Simulation summary

With vdW-DF3-opt2, we obtain for Nd3Ni13B2 (P6/mmm) (remark: 4f moments left out) a net moment of 0.06 μB per atom. Measurements on Nd3Ni13B2 (phase not stated) find a saturation moment per atom of 0.381 μB (4.2 K, at 9 T). Calculations on Cu₂S₄SiZn (Pmn2₁) with DFT (PBE) yield a lattice constant a of 7.389 Å, a lattice constant b of 6.467 Å and a lattice constant c of 6.165 Å. Experimentally, it has a = 7.437, b = 6.4, c = 6.139 Å (single crystal, 296 K, single-crystal X-ray diffraction, on the paper's own axes). With r2SCAN meta-GGA, we obtain for LiGaO2 (Pna21) an energy of formation of -2.21 eV per atom. With DFT (PBEsol), we obtain for S₃Th₂ (Pnma) a volume of 22.4 Å³ per atom. In experiments on it, the volume is 23.61 Å³/atom (diffraction). Calculations on PtAs2 (Pa-3) with OFR2 yield a lattice constant a of 5.986 Å. In the lab, it shows a = 5.96 Å (C2). With r2SCANh, we obtain for Al₂BeO₄ (Pnma) (on the r2SCAN structure) a calculated least direct gap of 8.27 eV. Experiment gives Al2BeO4 (Pnma) a band gap of 9.0 eV (chrysoberyl, single crystal). Calculations on rutile CrO2 (P42/mnm) with HSE06+D3 yield a lattice constant a of 4.348 Å and a lattice constant c of 2.909 Å. In experiments on it, a = 4.41, c = 2.91 Å (tetragonal). With HLE17, we obtain for wurtz-stannite AgCd₂GaS₄ (on the r2SCAN structure) a calculated band gap of 2.09 eV. Experiment gives AgCd2GaS4 (Pmn21) a band gap of 2.28 eV (single crystal, 297 K, optical absorption edge). With MACE-MPA-0 (a learned potential that was trained on PBE), at its own relaxed structure and not DFT's, we obtain for alpha-OSn an energy of formation of -1.24 eV per atom. When it is measured, the formation enthalpy is -285.8 kJ/mol (298 K). Calculations on Al₃CeNi₂ (P6/mmm) with BEEF-vdW yield a net moment of 0.00 μB per atom. With r2SCAN meta-GGA, we obtain for monoclinic Cu₂GeS₃ a cohesive energy of 3.82 eV per atom. With HSE06 hybrid DFT, we obtain for h-LuMnO₃ (P6₃cm) a bulk modulus of 176 GPa. Calculations on scheelite-type BaMoO₄ with rVV10 yield a bulk modulus of 66 GPa. Experimentally, it has a bulk modulus of 56 GPa (scheelite, high-pressure synchrotron powder X-ray diffraction). With HSE06+D3, we obtain for BiTeI (P3m1) a calculated least direct gap of 1.56 eV. When BiTeI (P-3m1) is measured, the band gap is 0.38 eV. With HSE06 hybrid DFT, we obtain for PbSe₂Ta (P6̄m2) a net moment of 0.05 μB per atom. With MS2, we obtain for szomolnokite (FeSO₄·H₂O) a calculated band gap of 1.79 eV.